Calculated properties

formula; symmetry; system; theory; remark; result; experiment
tetragonal NpBr4; I41/amd; +2.25% (100) biaxial strain; OFR2; -; largest spin moment on one atom 3.185 μB; -
cubic CsMnI3; Pm-3m; -; GAM; -; largest spin moment on one atom 4.447 μB; CsMnI3 (P63/mmc): ordered moment 3.7 μB (powder, for Mn, neutron diffraction)
orthorhombic CrAs2; Pnn2; under an applied pressure of 10 GPa; N12; -; largest spin moment on one atom 1.596 μB; -
monoclinic MgVI4; C2/m; parallel spins; TPSSh; -; largest spin moment on one atom 2.658 μB; -
cubic CsRbCdNiF6; F-43m; magnetic moments reversed on every other (111) plane; LDA; -; largest spin moment on one atom 1.637 μB; -
monoclinic MgMnMo2O8; P2; (010)-plane biaxial strain: +1%, cell clamped out of plane; mBJ; -; largest spin moment on one atom 4.466 μB; -
tetragonal Cs2RbRuF6; I4/m; -; HSE06; -; largest spin moment on one atom 0.885 μB; -
trigonal Ba2MnZnO2SeS; P3m1; FM; mTASK; -; largest spin moment on one atom 4.584 μB; -
trigonal LiCrS2; P-3m1; -; PBEsol; not the ground state; "largest spin moment on one atom 2.849 μB; magnetocrystalline anisotropy (positive for an easy axis) -0.004 meV/atom; magnetocrystalline anisotropy per volume (positive for an easy axis) -0.045 MJ/m³; orbital moment of the most magnetic element -0.018 μB"; ordered moment 2.26 μB (for Cr, powder neutron diffraction)
tetragonal CoNi4Fe3; I4/mmm; in the CoPt4Fe3 lattice; HSE06; -; largest spin moment on one atom 3.662 μB; -
monoclinic NiCr2S4; C2/m; -; HSE06; doubtful; largest spin moment on one atom 2.868 μB; ordered moment 1.57 μB (for Cr, 1.8 K, powder neutron diffraction)
triclinic C10H6Cl2CuI4N2; P-1; -; vdW-DF-C09; -; largest spin moment on one atom 0.460 μB; -
Cr2P2O7; C2/m; -; PBEsol+SOC; -; "largest spin moment on one atom 3.650 μB; largest orbital moment on one atom, in size 0.016 μB"; -
rhombohedral CaCoF6; R-3m; in the BaCoF6 lattice; TASK; -; largest spin moment on one atom 3.530 μB; -
monoclinic TbHO2; -; -; TASK; -; largest spin moment on one atom 5.823 μB; ordered moment 8.02 μB (for Tb, 4.2 K, neutron powder diffraction)
cubic MnTe; F-43m; +1.5% (111) biaxial strain; HSE06; -; largest spin moment on one atom 4.540 μB; unstrained MnTe (NiAs type, P63/mmc): ordered moment 5 μB (for Mn)
monoclinic Mg2MnCl6; C2/m; magnetic moments reversed on every other (010) plane; rMS-RPBEl; -; largest spin moment on one atom 4.524 μB; -
HfTiBr6; P-31m; -; MGGAC; doubtful: the k-mesh, or the interpolation on it, may be too coarse; largest spin moment on one atom 0.677 μB; -
orthorhombic MnSnSb2O8; Cmmm; -; HSE06; not the ground state; largest spin moment on one atom 4.393 μB; -
orthorhombic Sc6IrCo5; Cmmm; +4.5% strain applied along the [001] axis; HSE12s; doubtful; largest spin moment on one atom 1.613 μB; -
tetragonal CrCo2PtN; P4/mmm; -; M06-SX; -; largest spin moment on one atom 2.921 μB; -
rhombohedral KTlInTiCl6; R3; -; r²SCAN; -; largest spin moment on one atom 0.875 μB; -
MnSn2TaO8; Cmm2; -; HSE12; -; largest spin moment on one atom 3.580 μB; -
trigonal RbCrS2O8; P-3; -; r²SCAN; -; largest spin moment on one atom 2.843 μB; -